First-principles data

| Crystal | Space group | experimental value | Functional | Result |
|---|---|---|---|---|
| Ni3CoSi8 | Pmmm | - | PBE | DOS near E_F (about ±0.4 eV) 0.177 states/eV per atom |
| silicon diphosphide (SiP2) | Pbam | SiP2 (Pa-3): volume = 15.36 Å³/atom (diffraction) | PET-OMat-S+D3(BJ) (machine-learned potential) | average volume per atom 19.1 A^3/atom |